1. TaFeB [#140], disordered solid solution: DFT-r2SCAN volume 11.6 Å³/atom
2. spinel cobalt chromite [#227]: r²SCAN+U volume 10.4 Å³/atom [observed: volume = 10.34 Å³/atom (diffraction)]
3. CaWO4 [I41/a]: DFT-r2SCAN volume 13.0 Å³/atom [observed: volume = 13.03 Å³/atom (diffraction)]
4. Ti0.25Sn0.75S2 [Fd-3m], random alloy: DFT-r2SCAN volume 22.9 Å³/atom
5. Mn$_3$Cl$_7$F [#8]: r²SCAN+U+rVV10 volume 21.7 Å³/atom
6. InN0.967P0.033 [P63mc], random alloy: DFT-r2SCAN volume 15.9 Å³/atom
7. monoclinic copper niobate [#14]: DFT-r2SCAN volume 11.4 Å³/atom [observed: volume = 11.35 Å³/atom (diffraction)]
8. Cs3Tb2DyS6 [C2/m]: r²SCAN+rVV10 volume 28.7 Å³/atom
9. chalcopyrite zinc germanium arsenide: DFT-r2SCAN volume 22.5 Å³/atom [observed: volume = 22.40 Å³/atom (diffraction)]
10. A-phase vanadium dioxide [#130]: r²SCAN+U volume 11.4 Å³/atom [observed: VO2 (P21/c): volume = 9.84 Å³/atom (diffraction)]
11. Y$_2$Mo$_{0.75}$Ti$_{1.25}$O$_7$ [#88], disordered solid solution: r²SCAN+U volume 12.0 Å³/atom
12. BaSrZn$_3$ [#63]: r²SCAN+rVV10 volume 29.2 Å³/atom
13. WCoSr2O6 [P-1]: r²SCAN+U volume 12.5 Å³/atom [observed: WCoSr2O6 (P21/c): volume = 12.39 Å³/atom (diffraction)]
14. C$_{18}$H$_{10}$FeN$_6$Pd [#58]: r²SCAN+rVV10 volume 11.8 Å³/atom
15. Sc$_{0.5}$Ti$_{0.5}$Rh$_3$ [#221], disordered solid solution: DFT-r2SCAN volume 14.4 Å³/atom
16. Mn$_{0.25}$Ru$_{0.75}$Si [#198], disordered solid solution: DFT-r2SCAN volume 12.8 Å³/atom
17. infinite-layer LaNiO$_2$: r²SCAN+U volume 13.2 Å³/atom
18. SnSO4 [P-1]: r²SCAN+rVV10 volume 14.0 Å³/atom [observed: SnSO4 (Pnma): volume = 13.87 Å³/atom (diffraction)]
19. Sc$_4$SeS$_3$ [#65]: DFT-r2SCAN volume 18.4 Å³/atom
20. Nb$_9$WO$_{25}$ [#5]: r²SCAN+U volume 13.8 Å³/atom
21. TaMo$_2$O$_8$ [#8]: r²SCAN+U volume 16.1 Å³/atom
22. Mo$_{0.75}$Nb$_{0.25}$ [#229], disordered solid solution: DFT-r2SCAN volume 16.1 Å³/atom
23. TlSe-type InGaTe2 [I4/mcm]: r²SCAN+rVV10 volume 29.8 Å³/atom
24. rock-salt titanium carbide [#225]: DFT-r2SCAN volume 10.1 Å³/atom [observed: volume = 10.13 Å³/atom (diffraction)]
25. Al$_{0.378}$In$_{0.622}$As [#216], disordered solid solution: r²SCAN+rVV10 volume 25.9 Å³/atom
26. Ti$_2$IBr$_3$ [#31]: r²SCAN+U+rVV10 volume 29.4 Å³/atom
27. BiSb3Te6 [Cm]: r²SCAN+rVV10 volume 33.4 Å³/atom
28. Cu$_{2.25}$Fe$_{0.75}$Sn [#194], disordered solid solution: DFT-r2SCAN volume 14.2 Å³/atom
29. AlAs$_{0.745}$Sb$_{0.255}$ [#216], disordered solid solution: r²SCAN+rVV10 volume 24.2 Å³/atom
30. yttrium tritelluride (YTe$_3$) [#63]: r²SCAN+rVV10 volume 30.0 Å³/atom
31. Nb$_{1.25}$W$_{3.75}$Si$_3$ [#140], disordered solid solution: DFT-r2SCAN volume 14.7 Å³/atom
32. Bi$_{1.75}$Sb$_{0.25}$Se$_3$ [#62], disordered solid solution: r²SCAN+rVV10 volume 28.4 Å³/atom